Calculated properties

## CNaNpO$_5$ (space group Pmn2$_1$), neutral vacant O site (VO) (site 1 of 4), periodic cell with 32 atoms
r2SCAN0 results
remark: doubtful
calculated widest gap near the Fermi level: 4.901 eV

## Ge4SSeTe2 (space group R3m), neutral Ge-on-Se antisite, 32-atom cell
HSE06 results
calculated widest gap near the Fermi level: 0.356 eV
calculated gap between filled and empty levels: 0.000 eV

## O$_4$TiZn$_2$ (space group Imma), neutral vacant Zn site (VZn) (4-fold site), periodic cell with 28 atoms
DD-RSH-CAM results
remark: doubtful: the moment doesn't fit the electron count, so bands are partly filled on this k-mesh
calculated widest gap near the Fermi level: 2.525 eV
calculated gap between filled and empty levels: 0.000 eV
net spin moment of the cell: 1.5 μB
largest spin moment on one atom: 0.446 μB
lab value: undoped O4TiZn2 (cubic inverse spinel, Fd-3m): optical gap 3.44 eV (direct Tauc plot, phase assigned within multiphase powder, diffuse reflectance Tauc plot)

## wurtzite-stannite CdCu$_2$GeS$_4$ (space group Pmn2$_1$), Au on the Cd site (AuCd), doped with 25% gold
LAK results
calculated widest gap near the Fermi level: 1.152 eV
calculated gap between filled and empty levels: 0.000 eV
lab value: undoped CdCu2GeS4 (orthorhombic wurtzite-like, Pmn21): band gap 2.05 eV (quoted from earlier experiment)

## BaS$_3$Te (space group Pnma), Sr on the Ba site (SrBa), doped with 25% strontium
RS-DDH results
calculated widest gap near the Fermi level: 3.003 eV
calculated gap between filled and empty levels: 3.003 eV

## Sc$_{13}$Cu$_{12}$BO$_{26}$ (space group R$\bar{3}$, no. 148)
r2SCAN results
calculated widest gap near the Fermi level: 2.493 eV
calculated gap between filled and empty levels: 0.000 eV

## SSeZr (space group Pnma), neutral F at an interstitial site (F$_{\mathrm{i}}$), periodic cell with 24 atoms
PBEsol results
calculated widest gap near the Fermi level: 0.445 eV
calculated gap between filled and empty levels: 0.000 eV
lab value: undoped SSeZr (alloy, P-3m1): band gap 1.32 eV (optical absorption)

## AlISe (space group C2/m)
HSE06+D3(BJ) results
calculated widest gap near the Fermi level: 2.687 eV
calculated gap between filled and empty levels: 2.687 eV

## Ca$_2$MnO$_7$V (space group Cm), neutral vacant O site (Va$_{\mathrm{O}}$) (site 1 of 5), periodic cell with 33 atoms
HISS results
calculated widest gap near the Fermi level: 3.580 eV
calculated gap between filled and empty levels: 3.580 eV
net spin moment of the cell: 8 μB
largest spin moment on one atom: 2.515 μB

## GaLaSe$_2$ (space group Pm), Te on the Se site (TeSe) (next to 1 Ga), doped with 4.17% tellurium
HSE06 results
calculated widest gap near the Fermi level: 0.953 eV
calculated gap between filled and empty levels: 0.953 eV

## Mg$_2$O$_4$Si (space group Fddd), Al on the Si site (AlSi), 1/4 substitution
AM05 results
calculated widest gap near the Fermi level: 4.018 eV
calculated gap between filled and empty levels: 0.000 eV
lab value: undoped Mg2O4Si (forsterite, Pnma): band gap 8.8 eV

## Al$_4$AsInP$_4$ (space group R3m), neutral vacant As site (VAs), periodic cell with 40 atoms
HSE06 results
remark: doubtful
calculated widest gap near the Fermi level: 0.653 eV
net spin moment of the cell: 0.500 μB
largest spin moment on one atom: 0.039 μB